DFT results

GeS5Sc5 in C2/m
functional: r²SCAN+rVV10
ΔHf: -2.00 eV/atom

GaKTe2 in I-42d
functional: r²SCAN+rVV10
ΔHf: -0.79 eV/atom

C49 Si2Ti
functional: r2SCAN
ΔHf: -0.55 eV/atom
experiment: Si2Ti (Fddd): formation enthalpy -170.9 kJ/mol (powder, high-temperature calorimetry)

N2RbV in I-42d
functional: r2SCAN
ΔHf: -0.95 eV/atom

AlI6Sb in C2/m
functional: r²SCAN+rVV10
ΔHf: -0.55 eV/atom

CrSe2 in P-3m1
functional: rev-vdW-DF2
ΔHf: -0.46 eV/atom

Ga2La5Rh in Pbam
functional: r2SCAN
ΔHf: -0.59 eV/atom

BiSe2Tl in R-3m
functional: r²SCANh
ΔHf: -0.51 eV/atom